Computed values

GaBN2 (P3m1); GGA-PBEsol (remark: without LO-TO splitting); highest optical phonon frequency at Γ: 1050 cm⁻¹
ZrTa4C5 (R-3m), +1.6% uniaxial strain along [0001]; r2SCAN meta-GGA; average transverse strain: -0.417 %
HfCo6Ge4Si2 (P-6m2); PET-OMat-S (machine-learned potential); ΔEf: -0.40 eV per atom
face-centered cubic elemental rhodium; GGA-PBE; average volume per atom: 14.0 Å³/atom; vs experiment: volume 13.75 Å³/atom (diffraction)